DFT results

Q: What does DFT-PBEsol give for Ag₂AuSn (F4̄3m, cubic)?
A: The density is 11.94 g/cm³, the mean distance to the nearest neighbour is 2.884 Å, the lattice constant a is 6.661 Å and the mean distance from the Au site to its 8 nearest neighbours is 2.884 Å.

Task: estimate the DFT-PBEsol result for SrZn₅ (P6/mmm, hexagonal).
Answer: density 6.445 g/cm³, mean distance to the nearest neighbour 2.701 Å, lattice constant a 5.429 Å, lattice constant c 4.185 Å and mean distance from the Sr site to its 18 nearest neighbours 3.329 Å
Experiment gives SrZn5 (P6/mmm) a = 5.549, c = 4.283 Å (D2d).

Q: What does DFT-PBE give for Ag₃Pd₃GaSb (R3m, rhombohedral)?
A: The density is 9.998 g/cm³, the mean distance to the nearest neighbour is 2.730 Å, the lattice constant a is 4.606 Å, the lattice constant c is 22.63 Å and the mean distance from the Pd site to its first shell of neighbours is 2.967 Å.

Task: estimate the DFT-PBE result for NiAs-type CrSb (P63/mmc).
Answer: density 7.089 g/cm³, mean distance to the nearest neighbour 2.737 Å, lattice constant a 4.006 Å, lattice constant c 5.857 Å and mean distance from the Sb site to its 6 nearest neighbours 2.737 Å
Measurements on it find a density of 7.11 g/cm³ and a = 4.127, c = 5.481 Å (powder X-ray diffraction).

Q: What does DFT-PBE give for Pt₂Ge (Pnma, orthorhombic)?
A: The density is 16.09 g/cm³, the mean distance to the nearest neighbour is 2.478 Å, the lattice constant a is 6.751 Å, the lattice constant b is 3.478 Å, the lattice constant c is 8.134 Å and the mean distance from the Pt site to its 13 nearest neighbours is 2.937 Å.

Task: estimate the DFT-PBE result for cubic perovskite potassium nickel trifluoride (Pm3̄m, cubic) ((001) in-plane biaxial strain of +3%).
Answer: density 3.685 g/cm³, mean distance to the nearest neighbour 2.212 Å, shortest distance from K to its first shell of neighbours 2.890 Å, longest distance from K to its first shell of neighbours 2.957 Å and strain normal to the (001) plane -1.719 %
Experiment gives unstrained KNiF3 (perovskite, Pm-3m) a density of 3.978 g/cm³ (298 K, X-ray density, X-ray powder diffraction).

Task: estimate the DFT-PBE result for MoAg (Cmmm, orthorhombic) ((100) in-plane biaxial strain of +1%).
Answer: density 10.26 g/cm³, mean distance to the nearest neighbour 2.658 Å, shortest distance from Ag to its first shell of neighbours 2.658 Å and strain normal to the (100) plane -1.640 %

Task: estimate the PBE+D3(BJ) result for GaB₃N₃As (Pmm2, orthorhombic).
Answer: density 3.302 g/cm³, mean distance to the nearest neighbour 1.498 Å, lattice constant a 2.732 Å, lattice constant b 6.278 Å, lattice constant c 6.424 Å and mean distance from the Ga site to its 2 nearest neighbours 1.830 Å

Q: What does DFT-PBE give for Pd₂GeSi (Pmc2₁, orthorhombic)?
A: The density is 8.222 g/cm³, the mean distance to the nearest neighbour is 2.480 Å, the lattice constant a is 3.544 Å, the lattice constant b is 6.267 Å, the lattice constant c is 5.702 Å and the mean distance from the Pd site to its 10 nearest neighbours is 2.724 Å.

Task: estimate the PBE+D3(BJ) result for ZrSeS (P3̄m1, trigonal).
Answer: density 4.859 g/cm³, mean distance to the nearest neighbour 2.621 Å, lattice constant a 3.682 Å, lattice constant c 11.77 Å and mean distance from the Zr site to its 6 nearest neighbours 2.621 Å

Q: What does DFT-PBEsol give for trippkeite copper(II) metaarsenite?
A: The density is 4.432 g/cm³, the mean distance to the nearest neighbour is 1.828 Å, the lattice constant a is 8.639 Å, the lattice constant c is 5.570 Å and the mean distance from the Cu site to its 6 nearest neighbours is 2.116 Å.
When it is measured, the density is 4.49 g/cm³ (trippkeite, single crystal) and a = 8.592, c = 5.573 Å (tetragonal trippkeite (schafarzikite type), crystal structure determination).

Task: estimate the r2SCAN+rVV10 result for aluminum nitride (AlN) (P6̄m2, hexagonal).
Answer: density 2.872 g/cm³, mean distance to the nearest neighbour 1.806 Å, lattice constant a 3.128 Å, lattice constant c 5.596 Å and mean distance from the Al site to its 3 nearest neighbours 1.806 Å
As measured, AlN (wurtzite, P63mc) has a density of 3.26 g/cm³ (300 K).